DFT results

[vdW-DF2] In3P2As (P63mc): formation energy per atom = -0.20 eV/atom
[HSE] tetragonal VTa (P4/nmm): N(E) within ~0.2 eV of E_F = 1.133 states/eV per atom, mean magnitude of the group velocity on the Fermi surface = 4.502 10⁵ m/s
[r²SCAN] orthorhombic ordered GaAs0.25Sb0.75 (Pmm2): atomic volume = 27.2 Å^3/atom
[r²SCAN] InGa2AlSb4 (Cm): computed energy gap = 0.57 eV
[HISS] trigonal GaAlWO6 (P-31c): computed energy gap = 4.48 eV
[HSE] trigonal CsLiZrF6 (P312): softest optical mode frequency at q = 0 (negative if unstable) = 43.51 cm^-1
[GGA-PBEsol] Ti2AgPtGa2 (P-6m2): (ρλ)_ab = 23.02 10⁻¹⁶ Ω m², ρλ along the c-axis = 4.442 10⁻¹⁶ Ω m², ν (Hill average) = 0.326, isotropic aggregate V_P = 4.902 km/s, S-wave velocity of the polycrystalline material = 2.490 km/s, Debye temperature from elastic constants = 334.2 K
[BEEF-vdW] cubic HgO2 (Pa-3), P = 10 GPa: N(E) within ~0.4 eV of E_F = 0.251 states/eV per atom
[HSE06+BSE] monoclinic Mg4O3F2 (C2/m): binding energy of the lowest zero-momentum exciton = 0.780 eV, first bright exciton energy E_X = 5.544 eV, refractive index n at 589 nm with electron-hole interaction = 1.675
[PET-OMat-S (machine-learned potential)] FePd4Au (Pmmm): atomic volume = 15.3 Å^3/atom
[r²SCAN] tetragonal Y3ZnIn2 (P4/mmm): N(E) within ~0.4 eV of E_F = 0.543 states/eV per atom, ω_max(Γ) of the simulation cell = 189.4 cm^-1
[HSE] orthorhombic SrZnO2 (Pnma): unit-cell edge length a = 5.848 Å, b = 3.334 Å, unit cell dimension c = 11.33 Å, mass per unit volume = 5.562 g/cc, avg. NN distance r_NN = 2.115 Å, shortest center-to-vertex distance in the Zn coordination polyhedron = 1.950 Å; vs experiment: a = 5.84, b = 3.35, c = 11.37 Å (diffraction, on the paper's own axes)
[GGA-PBEsol] rhombohedral FePtF6 (R-3): B_0 = 29 GPa
[GGA-PBEsol] hexagonal TiS (P-6m2): N(E) within ~0.2 eV of E_F = 0.190 states/eV per atom, mean magnitude of the group velocity on the Fermi surface = 2.231 10⁵ m/s
[mBEEF] tetragonal ordered SrMgSi0.5Ge0.5 (P4mm): atomic volume = 26.0 Å^3/atom
[r²SCAN] half-Heusler YPtSb: unit-cell edge length a = 6.585 Å, mass per unit volume = 9.440 g/cc, avg. NN distance r_NN = 2.851 Å, shortest center-to-vertex distance in the Y coordination polyhedron = 2.851 Å, longest Y–X distance (X = first-shell neighbor) = 2.851 Å; vs experiment: a = 6.538 Å (MgAgAs type)
[SevenNet-0 (machine-learned potential)] tetragonal NbCu2 (I4/mmm) (remark: without LO-TO splitting): highest-frequency Γ mode without LO–TO splitting = 184 cm^-1
[WC] rhombohedral NiSiO3 (R-3), uniaxially strained by -0.75% along [0001]: computed energy gap = 0.92 eV
[r²SCAN+rVV10] ZnPSe2S (P-1): atomic volume = 21.8 Å^3/atom
[MACE-MPA-0 (machine-learned potential)] cubic TiNiZnIn (F-43m): softest optical mode frequency at q = 0 (negative if unstable) = 111.3 cm^-1
[GGA-PBEsol] TaNi4Cu (F-43m): N(E) within ~0.2 eV of E_F = 0.672 states/eV per atom, shear modulus (VRH average) = 109.8 GPa, Young's modulus (Voigt–Reuss–Hill average) = 285.0 GPa, single-crystal elastic constant C11 = 356.4 GPa, single-crystal elastic constant C12 = 175.6 GPa, single-crystal elastic constant C44 = 125.0 GPa
[SevenNet-l3i5+D3(BJ) (machine-learned potential)] rhombohedral ordered Cd0.6Hg0.4S (R3m): atomic volume = 25.6 Å^3/atom
[HSE12s] trigonal Nb2W3Mo4 (P-3m1): computed energy gap = 0.00 eV
[r²SCAN] zircon LuVO4, uniaxially strained by +2% along [110] (remark: without LO-TO splitting): highest-frequency Γ mode without LO–TO splitting = 919 cm^-1; vs experiment: unstrained LuVO4 (I41/amd): highest zone-centre phonon = 901 cm⁻¹ (Raman)
[r²SCAN] monoclinic Y4Te3SeS3 (C2): atomic volume = 28.5 Å^3/atom
[r²SCAN] tetragonal CaYPt2 (P4/mmm) (remark: without LO-TO splitting): highest-frequency Γ mode without LO–TO splitting = 234 cm^-1
[r²SCAN+D4] monoclinic RbKAuP (P2_1/m): directionally averaged hole effective mass (harmonic mean) = 1.631 m0
[SCAN0] monoclinic CsAuZrF6 (C2): computed direct gap E_g,dir = 4.551 eV
[r²SCAN] chalcopyrite CuInS2 (I-42d), -1% biaxial strain in the (100) plane: computed energy gap = 0.36 eV; vs experiment: unstrained CuInS2 (I-42d): band gap = 1.57 eV
[GW (G₀W₀@r²SCAN)] rhombohedral Ca2BiI (R-3m): computed energy gap = 1.97 eV
[r²SCAN] LiScNiSi (F-43m), +2.4% biaxial strain in the (001) plane, other dimensions held (remark: without LO-TO splitting): highest-frequency Γ mode without LO–TO splitting = 433 cm^-1
[r²SCAN] rhombohedral Al2C3N6 (R-3c): computed energy gap = 3.41 eV